First-principles data

Compound & Space group & System & Theory & Remark & Result & measured \\
\hline
Ba2InO3Cl & P4/nmm & - & r2SCAN+rVV10 & - & density 5.90 g/cm³; energy above the lowest-energy combination of other phases -31 meV per atom; cohesive energy of the solid 5.08 eV per atom & - \\
Nb$_3$ZnLiO$_9$ & Cc & - & DFT-r2SCAN & - & energy above the lowest-energy combination of other phases 35 meV per atom & - \\
Zn$_7$Ti & Fm$\bar{3}$m & - & DFT-r2SCAN & the magnetic order is undecided & maximum local magnetic moment 0.23 μ_B; saturation magnetic polarisation J$_s$ 0.03 T; absolute value of the spin polarization at E$_F$ 37 %; energy of the lowest non-ferromagnetic order relative to the ferromagnetic state 2 meV per magnetic atom & - \\
CuS & R-3m & - & r2SCAN+rVV10 & - & V/N 17 Å3/atom & CuS (P63/mmc): volume 16.96 Å³/atom (295 K, diffraction) \\
thallium(I) oxide & P$\bar{3}$m1 & - & DFT-HSE06 & - & calculated VBM–CBM gap 0.8 eV & - \\
KNaAl2Te4 & P4/mcc & - & DFT-HSE06 & - & calculated VBM–CBM gap 2.2 eV & - \\
BiIO$_4$ & C222$_1$ & - & r2SCAN+rVV10 & - & orientation-averaged dn/dp 14.15 10⁻³ per GPa; maximum acousto-optical figure of merit n⁶p²/(ρv³) for longitudinal sound waves 20.67 10⁻¹⁵ s³/kg; maximum Brillouin figure of merit n⁷p²/(ρv) 764.3 10⁻⁹ m² s/kg & - \\
half-Heusler yttrium platinum antimonide & - & - & Boltzmann equation in r2SCAN & - & average lattice thermal conductivity at 300 K (r2SCAN) 4.18 W m-1 K-1 & - \\
LuSCl & Pbcn & temperature: 300 & r2SCAN+D4 & - & lattice contribution to the thermal conductivity at 300 K, maximized over direction (Boltzmann equation, r2SCAN functional) 8.01 W m-1 K-1; Tr(κ$_L$)/3 of the isotopically pure material at 300 K (BTE, r2SCAN functional) 5.32 W m-1 K-1; four-phonon scattering fraction for heat-carrying modes at 300 K from the Boltzmann transport equation with r2SCAN 14 %; phonon mean-free-path at a normalised accumulated thermal conductivity of 0.5 at 300 K (Peierls–Boltzmann equation, r²SCAN) 64.6 nm & - \\
rock-salt CsBr & Fm-3m & - & at 0 K, the Pockels tensor & - & max. clamped EO coefficient r$_{ij}$ 0.00 pm/V; largest clamped electro-optic figure of merit n³r/ε with ε along the field 0.00 pm/V; n³r^S in the optimum orientation 0.0 pm/V & - \\
ordered Sn$_{0.2}$Si$_{0.8}$ & Pnma & - & HSE06+D3 & - & calculated E$_g$ (direct) 0.85 eV; density 3.50 g/cm³; energy above the lowest-energy combination of other phases 82 meV per atom & - \\
Rb3InP2 & R-3m & - & r2SCAN+rVV10 & - & V/N 39 Å3/atom & - \\
SnBrF & Aem2 & - & DFT-r2SCAN & - & calculated E$_g$ (direct) 3.21 eV & - \\
Ba4Pt3Si & Amm2 & - & DFT-r2SCAN & - & total magnetic moment per atom 0.0 Bohr magnetons per atom & - \\
Ag2ZnTeI2 & Pmn21 & - & DD-RSH-CAM with spin-orbit coupling & - & calculated VBM–CBM gap 2.8 eV & - \\
zirconium digermanide & Cmcm & - & DFT-r2SCAN & - & density 7.17 g/cm³; energy above the lowest-energy combination of other phases -43 meV per atom; cohesive energy of the solid 5.10 eV per atom; density of states at the Fermi level 0.26 per eV per atom & - \\
SnTl$_2$Sb$_2$S$_6$ & P$\bar{3}$ & - & r2SCAN+rVV10 & - & V/N 27 Å3/atom & - \\
NaGe$_2$N$_3$ & Imm2 & - & DFT-r2SCAN & - & density 4.77 g/cm³; energy above the lowest-energy combination of other phases 75 meV per atom; cohesive energy of the solid 4.13 eV per atom & - \\
CuCa$_2$PS & P6$_3$/mmc & - & DFT-r2SCAN & - & E$_f$ -1.6 eV per atom & - \\
TaGaBa$_2$O$_6$ & Fm$\bar{3}$m & - & DFT-r2SCAN & - & ion-clamped dielectric constant (r²SCAN) 4.49 & - \\
cubic Ti$_2$CuS$_4$ & - & - & DFT-r2SCAN & - & E$_f$ -1.4 eV per atom & - \\
Pt$_5$Th$_3$H & P$\bar{6}$2m & - & DFT-PBEsol & - & E$_f$ -1.0 eV per atom & - \\
Ba2CuAsF2 & P63/mmc & - & DFT-HSE06 & - & calculated E$_g$ (direct) 1.58 eV & - \\
ZnYAsO & R$\bar{3}$m & temperature: 300 & Boltzmann equation in PET-MAD (on a structure that the potential relaxed and DFT didn't) & - & MLIP-BTE ⟨κ$_{lat}$⟩ at 300 K 5.40 W m-1 K-1; highest principal lattice thermal conductivity at 300 K from the Peierls–Boltzmann equation with a machine-learned force field 6.00 W m-1 K-1; lattice thermal conductivity along the least conductive direction at 300 K (BTE, machine-learned potential) 4.00 W m-1 K-1; κ$_L$ anisotropy (max/min) at 300 K from the phonon BTE with an ML potential 1.50; average isotopically pure lattice thermal conductivity at 300 K (BTE, machine-learning potential) 5.40 W m-1 K-1; mean frequency-normalised phonon linewidth at 300 K from MLIP-based Boltzmann transport 2.7 % & - \\
NH4IBr2 & P-42m & - & HSE06+D3 & - & calculated VBM–CBM gap 1.9 eV & - \\
La2Zr2O7 & Fd-3m & - & r2SCAN, of the electrons alone, at long wavelengths & - & RI 2.113; linear birefringence 0.000 & - \\
Be$_2$RbF$_5$ & P321 & - & DFT-r2SCAN & - & electronic dielectric constant 1.82; lowest zone-center optical phonon frequency 21 cm^-1; top of the phonon spectrum at Γ with the LO–TO correction applied 1036 cm^-1 & - \\
CuBeGe2SiAs5 & P1 & - & DFT-HSE06 & - & calculated E$_g$ (direct) 1.33 eV; density 4.99 g/cm³; energy above the lowest-energy combination of other phases 14 meV per atom & - \\
chalcopyrite silver aluminum selenide & - & - & DD-r2SCANH with spin-orbit coupling & - & DD-r²SCANH E$_g$(min. direct) − E$_g$(fundamental) 0.00 eV & - \\
Pb$_7$Rh & R$\bar{3}$ & - & DFT-r2SCAN & - & total magnetic moment per atom 0.0 Bohr magnetons per atom & - \\
ordered Hf$_{0.5}$Zr$_{0.5}$N & P6$_3$/mmc & - & DFT-r2SCAN & - & total magnetic moment per atom 0.0 Bohr magnetons per atom & - \\
ordered Hf$_{1.5}$Ti$_{0.5}$SnB$_2$ & P3m1 & - & DFT-PBEsol & - & E$_f$ -0.8 eV per atom & - \\